DFT results

r²SCAN run on orthorhombic ordered In0.75Al0.25P0.5As0.5 (#38), +1.5% uniaxial deformation along [001] finished: mean atomic volume = 25.7 A^3/atom
MACE-MPA-0 (machine-learned potential) run on monoclinic LiLu2TaO6 (#14) finished: mean atomic volume = 12.0 A^3/atom
r²SCAN run on monoclinic Ir2Hg5 (#12) finished: mean atomic volume = 22.3 A^3/atom
PBEsol run on hexagonal ScCu2 (#191) finished: mean atomic volume = 15.0 A^3/atom
PBEsol run on Cs3AgAuCl2Br3 (I4mm) finished: mean atomic volume = 35.6 A^3/atom
PBEsol run on monoclinic barium pernitride (#15) finished: mean atomic volume = 17.8 A^3/atom; vs experimental value: volume 18.37 Å³/atom (295 K, diffraction)
LDA run on monoclinic BiSbV2O8 (#3) finished: mean atomic volume = 14.0 A^3/atom
SevenNet-0 (machine-learned potential) run on monoclinic SrCaPtAu (#5) finished: mean atomic volume = 26.4 A^3/atom
vdW-DF2 run on tetragonal lead titanate (remark: doubtful: it relaxed to a cell whose proportions differ from the given one's by over 8%) finished: mean atomic volume = 14.8 A^3/atom; vs experimental value: volume 12.63 Å³/atom (diffraction)
PBEsol run on tetragonal ordered Rb1.5K0.5Po (#115) finished: mean atomic volume = 51.8 A^3/atom
r²SCAN+SOC run on tetragonal LaPdSiN (#129) finished: mean atomic volume = 16.7 A^3/atom
PBEsol run on Al5P4Sb (I-4), -4.5% biaxial strain in the (001) plane finished: mean atomic volume = 20.9 A^3/atom
HSE06 run on rhombohedral Ba2CuZn (#160), under an applied pressure of 4.5 GPa finished: mean atomic volume = 29.5 A^3/atom
r²SCAN run on TaAu (P4/nmm), -1.2% uniaxial strain along [100] finished: mean atomic volume = 17.5 A^3/atom
HSE06 run on tetragonal AlB2N3 (#115), under biaxial strain of +0.5% in the (001) plane finished: mean atomic volume = 7.2 A^3/atom
HSE06 run on elpasolite Cs2KCuF6 finished: mean atomic volume = 18.4 A^3/atom
PET-OMAD-S+D3(BJ) (machine-learned potential) run on HfTiSnO6 (P312), at 3 GPa finished: mean atomic volume = 11.0 A^3/atom
r²SCAN+SOC run on HfRh2Ga (Immm) finished: mean atomic volume = 15.3 A^3/atom
LDA run on rhombohedral CdAlBiSe (#160) finished: mean atomic volume = 28.9 A^3/atom
r²SCAN+rVV10 run on orthorhombic PbSnS2 (#26) finished: mean atomic volume = 25.2 A^3/atom
HSE06 run on arsenopyrite-type iridium pernitride, -1.5% uniaxial deformation along [100] finished: mean atomic volume = 8.9 A^3/atom
OFR2 run on ZrGeSb (P4/nmm), +2% uniaxial strain along [001] finished: mean atomic volume = 21.0 A^3/atom
PBEsol run on PtPd2 (Cmcm), -4.5% uniaxial strain along [001] finished: mean atomic volume = 14.6 A^3/atom
HSE06 run on AgPtCu (P4/nmm) finished: mean atomic volume = 14.8 A^3/atom